MgMoN2 (P63/mmc) by r2SCAN+D3(BJ) → average volume per atom 9.5 Å³ per atom; vs measured: volume = 9.68 Å³/atom (298 K, diffraction)
RaSnO3 (Pm-3m, cubic) by DFT-HSE06 → theoretical band-gap energy 2.04 eV
Ga2Al2PSb3 (R3m, rhombohedral) by DFT-HSE06 (remark: doubtful: it includes the strain energy of another functional's geometry) → heat of formation -0.28 eV atom⁻¹
PdIn2 (R-3m) by PET-MAD-S 1.6 (machine-learned potential) → heat of formation -0.29 eV atom⁻¹
GeSi7C2 (R3m, rhombohedral) by DFT-HSE06 → lowest q = 0 optical phonon frequency ν_opt (minus sign if imaginary) 85.27 cm-1
Cu2GeSTe2 (Imm2, orthorhombic), uniaxial [001] strain of -1.5% by PET-OMat-S (machine-learned potential) → E(ε) − E(0) 0.583 meV atom⁻¹, axial stress under uniaxial loading (tensile positive) -0.483 GPa
Al2BAs3 (P3m1, trigonal), uniaxial [0001] strain of +1% by HSEsol → theoretical minimum vertical band gap 1.185 eV
TiTa2Nb3N6 (P3m1, trigonal) by r2SCAN+D3(BJ) → N(E) within ~0.4 eV of E_F 0.279 states/eV per atom
Ba4AsTe2I (I4/mmm) by PBE0+SOC → theoretical band-gap energy 1.93 eV
LiScSn2O6 (R3) by rigid-ion Morse (force field) (remark: without LO-TO splitting) → maximum zone-center phonon frequency (no LO-TO splitting) 793 cm-1
Zn5SeTe4 (R3m, rhombohedral) by DFT-HSE06 → theoretical band-gap energy 1.66 eV
V3Al4 (Immm, orthorhombic) by WC (remark: doubtful: it includes the strain energy of another functional's geometry) → heat of formation -0.11 eV atom⁻¹